boron nitride (P-6m2, no. 187), atomically thin sheet, N = 3 layers by rev-vdW-DF2 → ionization energy 6.0 eV
GeSb2SeTe3 (R3m, no. 160), atomically thin sheet, 1L by r2SCAN+rVV10 (remark: doubtful) → ionization energy 4.9 eV
Al3P2As (Pmn21, no. 31), (100) surface plane, t_film = 7.9 Å by r2SCAN+D3(BJ) → ionization energy 5.9 eV
InGaSeTe (P3m1, no. 156), atomically thin sheet, N = 3 layers by DFT-LDA → ionization energy 5.1 eV
Janus SnSSe (P3m1, no. 156), atomically thin sheet, 1L by PBEsol+D3(BJ)+SOC (remark: doubtful) → ionization energy 6.2 eV
Mg2PCl (P-6m2), (11-20) surface, 9.0 Å film by GGA-PBEsol → ionization energy 5.0 eV
wurtzite cadmium sulfide (P63mc, no. 186), (10-10) surface plane, t_film = 10.9 Å by GGA-PBE → ionization energy 6.0 eV [experiment: CdS (P63mc): ionisation energy = 7.26 eV (photoemission)]
zirconia, (100)-oriented film, thickness ≈ 8 Å, S substituted for the outermost O by HSE06@PBE → ionization energy 7.2 eV
strontium fluoride, (111)-oriented film, approximately 10 Å thick by r²SCAN → ionization energy 8.1 eV
tin monoxide (Pbcm, no. 57), atomically thin sheet, 1L by HSE06@PBE → ionization energy 5.7 eV [experiment: SnO (P4/nmm): ionisation energy = 4.65 eV (film, p-type, measured in air, photoelectron spectroscopy in air)]
Al2PAs (Pmn21, no. 31), (110) surface plane, t_film = 10.2 Å by GGA-PBE → ionization energy 5.3 eV
Sb6Se2Te7 (C2/m), sheet, 2 layers by DFT-LDA → ionization energy 5.2 eV
SnGeSiN4 (P21/m, no. 11), (100) surface plane, t_film = 14.2 Å by GGA-PBEsol → ionization energy 5.0 eV
rhombohedral germanium telluride, (11-20) surface plane, t_film = 4.2 Å by GGA-PBEsol → ionization energy 4.5 eV
Bi2Sb2Se3Te3, atomically thin sheet by GGA-PBEsol (remark: doubtful) → ionization energy 5.6 eV
gallium selenide, atomically thin sheet by HSE06@PBE → ionization energy 6.3 eV
WSSe (R3m, no. 160), atomically thin sheet, N = 2 layers by SCAN (remark: doubtful) → ionization energy 4.4 eV
Ga3AsSb2 (I-4m2), (100) surface, 6.3 Å film by r²SCAN → ionization energy 4.8 eV
γ-InSe (R3m), sheet, 1 layer by DFT-LDA → ionization energy 6.2 eV
Hg2SSe (Cm, no. 8), (010) surface plane, t_film = 10.6 Å by GGA-PBE → ionization energy 5.4 eV
B3SbAs2 (Imm2, no. 44), (010) surface plane, t_film = 20.9 Å by r²SCAN → ionization energy 4.8 eV
SiC (P63/mmc), (10-10) surface, 4.9 Å film by PBE+D3 → ionization energy 5.8 eV [experiment: SiC (cubic, F-43m): ionisation energy = 7 eV (photoemission threshold)]
mercury zinc telluride (Hg2ZnTe3) (Imm2, no. 44), (010) surface plane, t_film = 13.8 Å by HSEsol → ionization energy 5.5 eV
open-framework silicon (Si24), (001) surface plane, 12.8 Å film with H-terminated surfaces by AM05 → ionization energy 4.3 eV
laurionite-type HPbOBr, (100) surface plane, t_film = 7.3 Å by GGA-PBEsol → ionization energy 6.5 eV
galena (PbS) (Fm-3m), (110) surface, 12.5 Å film by r2SCAN+rVV10 → ionization energy 4.6 eV [experiment: PbS (Fm-3m): ionisation energy = 5 eV (photoemission threshold)]
BiS2 (C2/m), (001) surface, 22.0 Å film by GGA-PBEsol → ionization energy 4.9 eV
InAlPAs (Pm, no. 6), (010) surface plane, t_film = 14.3 Å by PBE0@PBE → ionization energy 6.0 eV
cesium chloride, (110)-oriented film, approximately 14 Å thick by DFT-LDA → ionization energy 5.3 eV
tantalum pentoxide (Cmmm, no. 65), (010) surface plane, t_film = 13.0 Å by GGA-PBEsol → ionization energy 5.6 eV
Cs2SnBrCl5 (I4mm, no. 107), (100) surface plane, t_film = 14.8 Å by r²SCAN → ionization energy 7.3 eV
Pb4SSeTe2 (C2/m, no. 12), (010) surface plane, t_film = 4.4 Å by r²SCAN → ionization energy 4.9 eV